## HfNb₂TiC₄ in C2/m, No. 12
MACE-MPA-0 (machine-learned potential) results
E_f: -0.77 eV atom⁻¹

## SnO₂ in P4₂/nmc, No. 137, at 2 GPa
PBE results
remark: without LO-TO splitting
highest-frequency Γ mode without LO–TO splitting: 691 cm^-1
measured: SnO2 (rutile, P42/mnm) at ambient pressure: highest zone-centre phonon 779.5 cm⁻¹ (powder, 80 K, Raman spectroscopy)